Computed values

Task: estimate the LDA result for W2Mo2Ge3Si5 (space group Pm) (+1% uniaxial strain along [010]).
Answer: calculated electronic band gap 0.0 eV

Task: estimate the r2SCAN+D3(BJ) result for a sheet of Ge3Si3P4As2 (strained +2% along both in-plane axes).
Answer: calculated electronic band gap 1.9 eV

Task: estimate the GGA-PBEsol result for ScTaO4 (space group Cmmm) (-1.2% biaxial strain in the (001) plane).
Answer: calculated electronic band gap 2.5 eV

Q: What does PBE0@PBE give for ZnSiN2 (space group R3m, rhombohedral)?
A: The calculated electronic band gap is 2.9 eV.

Task: estimate the SCAN result for MgCAg3 (space group Pm-3m).
Answer: calculated electronic band gap 0.0 eV

Task: estimate the GW (G₀W₀@PBE) result for 3R-MoSSe (space group R3m, rhombohedral) (3 GPa).
Answer: calculated electronic band gap 0.9 eV
In experiments on MoSSe (Janus 1H monolayer, P3m1), the optical gap is 1.75 eV (monolayer, 77 K, photoluminescence).

Task: estimate the HSE06@PBE result for WSeS (space group P-6m2, hexagonal) (+2.4% biaxial (0001) strain at constant perpendicular cell length).
Answer: calculated electronic band gap 1.0 eV
When WSeS (P3m1) is measured, the optical gap is 1.84 eV (film, 1 layer, photoluminescence band centre).

Q: What does GW (G₀W₀@PBE) give for GaAlO3 (space group R32, rhombohedral) ((0001) biaxial strain, ε = +1.5%)?
A: The calculated electronic band gap is 5.9 eV.
When GaAlO3 (alloy, R-3c) is measured, the band gap is 6.45 eV (film, XPS energy-loss onset).

Q: What does RPBE give for BaPbSn2O6 (space group Pmm2)?
A: The calculated electronic band gap is 0.9 eV.

Task: estimate the PBEsol+D3(BJ) result for CdMgGa4O8 (space group F-43m, cubic) ((001) biaxial strain, ε = +2%).
Answer: calculated electronic band gap 2.1 eV

Task: estimate the GW (G₀W₀@PBE) result for Cs2PdI6 (space group I4/mmm).
Answer: calculated electronic band gap 0.7 eV

Task: estimate the GW (G₀W₀@PBE) result for rock-salt CsCl (space group Fm-3m).
Answer: calculated electronic band gap 7.6 eV
In experiments on CsCl (CsCl type, Pm-3m), the band gap is 8.3 eV (mostly low-temperature values).

Q: What does SCAN give for Ti3GeO8 (space group Cmmm, orthorhombic) ((010) biaxial strain, ε = +2.4%)?
A: The calculated electronic band gap is 1.7 eV.

Q: What does LAK give for a sheet of MoS2 (strained +4% along both in-plane axes)?
A: The calculated electronic band gap is 0.7 eV.

Q: What does GGA-PBE give for BaSrTi2O6 (space group Fm-3m)?
A: The calculated electronic band gap is 1.8 eV.
Experiment gives Ba0.5Sr0.5TiO3 (alloy, Pm-3m) an optical gap of 3.2 eV (film, spin-coated at 8000 rpm on Si, annealed at 850 C, Tauc plot from reflectance).

Q: What does HSE06 give for pyrophanite (MnTiO3) (space group R-3) (-3% biaxial strain in the (0001) plane)?
A: The calculated electronic band gap is 2.8 eV.

Task: estimate the HSE06@PBE result for InS (space group P6_3/mmc, hexagonal).
Answer: calculated electronic band gap 1.5 eV
In the lab, InS (Pnnm) shows a band gap of 1.9 eV (single crystal, 300 K, optical measurements).

Task: estimate the GGA-PBEsol result for InBNAs (space group P3m1) (at 0.5 GPa).
Answer: calculated electronic band gap 0.0 eV

Q: What does rSCAN give for Hf3ZrO8 (space group P-42m, tetragonal)?
A: The calculated electronic band gap is 5.0 eV.

Q: What does MS2 give for Ge3Si3N8 (space group Pm, monoclinic) ((001) biaxial strain, ε = +1.6%)?
A: The calculated electronic band gap is 3.4 eV.

Task: estimate the HSE06@PBE result for TlBiS2 (space group R-3m, rhombohedral).
Answer: calculated electronic band gap 0.6 eV
Experiment gives it a band gap of 0.4 eV.

Task: estimate the GW (G₀W₀@PBE) result for HfZr2TiO8 (space group Pm, monoclinic).
Answer: calculated electronic band gap 5.6 eV

Task: estimate the LDA result for InTaN2O (space group C2/m).
Answer: calculated electronic band gap 0.6 eV

Task: estimate the LDA result for SnPtS2Se2 (space group P2/m, monoclinic).
Answer: calculated electronic band gap 0.2 eV

Task: estimate the r²SCAN result for InAl2PAs2 (space group Cm, monoclinic).
Answer: calculated electronic band gap 1.6 eV

Task: estimate the GGA-PBE result for w-BN (+3% [0001] uniaxial strain, lateral dimensions fixed).
Answer: calculated electronic band gap 5.3 eV
Experiment gives unstrained BN (hexagonal, P63/mmc) a band gap of 5.9 eV (direct).

Q: What does r²SCAN give for In4Al2B2Sb3As5 (space group Amm2, orthorhombic) (remark: doubtful: the gap is so narrow that the bands may be crossed or inverted)?
A: The calculated electronic band gap is 0.1 eV.

Task: estimate the r²SCAN result for Mg4ZnSb (space group R-3m).
Answer: calculated electronic band gap 0.0 eV

Task: estimate the GGA-PBEsol result for Hf2CoNi3Si4 (space group C222, orthorhombic) (uniaxial strain ∥ [100]: -2%).
Answer: calculated electronic band gap 0.0 eV

Q: What does HSE06@PBE give for BaPO3 (space group P2_1/c, monoclinic) (+3% [100] uniaxial strain, lateral dimensions fixed)?
A: The calculated electronic band gap is 6.5 eV.

Task: estimate the HSE03 result for Sr3Tc2O8 (space group R-3m, rhombohedral).
Answer: calculated electronic band gap 0.0 eV

Q: What does HSE06 give for a sheet of BiSbS3?
A: The calculated electronic band gap is 1.4 eV.